calcite-type indium borate by DFT-PBEsol => minimum optical phonon frequency ω_min at the Γ point (imaginary modes negative) 148.2 cm^-1
Co2NiGaN (P4/mmm, #123) by PET-OMat-S (machine-learned potential) => minimum optical phonon frequency ω_min at the Γ point (imaginary modes negative) 84.72 cm^-1
ordered Ga0.5Al0.5Sb (P3m1, #156), -4.5% biaxial strain in the (11-20) plane, other dimensions held by PET-OMat-S (machine-learned potential) => strain energy 47.66 meV atom⁻¹, average of the two in-plane principal stresses (tension taken as positive) -6.037 GPa
InSbNi2O6 (R3, #146) by DFT-r2SCAN => max. atomic spin moment ms 1.617 μ_B [observed: ordered moment = 1.89 μB (trigonal corundum-related Ni3TeO6 type, for Ni, 1.7 K, neutron powder diffraction)]
melilite-type Ba2MgGe2O7 by DFT-PBEsol => average volume per atom 16.3 Å^3/atom
CdCl2-type nickel chloride (R-3m, #166), +1% biaxial strain in the (0001) plane by TASK => total magnetic moment per atom 0.67 μB per atom
Pt3Pd (Cmmm, #65), +1% uniaxial strain along [100], other dimensions held by EAM (force field) => strain energy 1.689 meV atom⁻¹, longitudinal stress in uniaxial tension (+) or compression (−) 3.508 GPa
Na6SbBi (P-6m2, #187) by r2SCAN+D3(BJ) (remark: doubtful: it includes the strain energy of another functional's geometry) => formation enthalpy -0.55 eV per atom
ordered Ba0.5Sr0.5HfO3 (P4/mmm, #123), -1.5% biaxial strain in the (001) plane by r2SCAN+rVV10 => calculated bandgap 4.22 eV
BaCaZr2O6 (I-42m) by SCAN => average electron effective mass 0.99 mₑ
CrFeB8 (P2/m, #10), -2.4% biaxial strain in the (001) plane by DFT-PBEsol => maximum distance from B to its first-shell neighbors 2.190 Å, (001) out-of-plane strain 0.687 %
Na6AsPS4Se4 (P1, #1) by PBEsol+D3(BJ) => calculated bandgap 0.97 eV
PtNi3Si2 (P-3m1, #164) by SevenNet-0 (machine-learned potential) => minimum optical phonon frequency ω_min at the Γ point (imaginary modes negative) 88.85 cm^-1
Nb3WO8 (P2/m), +2% biaxial strain in the (001) plane by DFT-PBE => average volume per atom 12.0 Å^3/atom
yttrium oxychloride (P4/nmm, #129) by DFT (LDA) (remark: without LO-TO splitting) => highest Γ-point phonon frequency 537 cm^-1
GeSc2Se2Te2 (P1, #1) by optB88-vdW (remark: doubtful: it includes the strain energy of another functional's geometry) => energy relative to the Imm2 ordering 30.03 meV atom⁻¹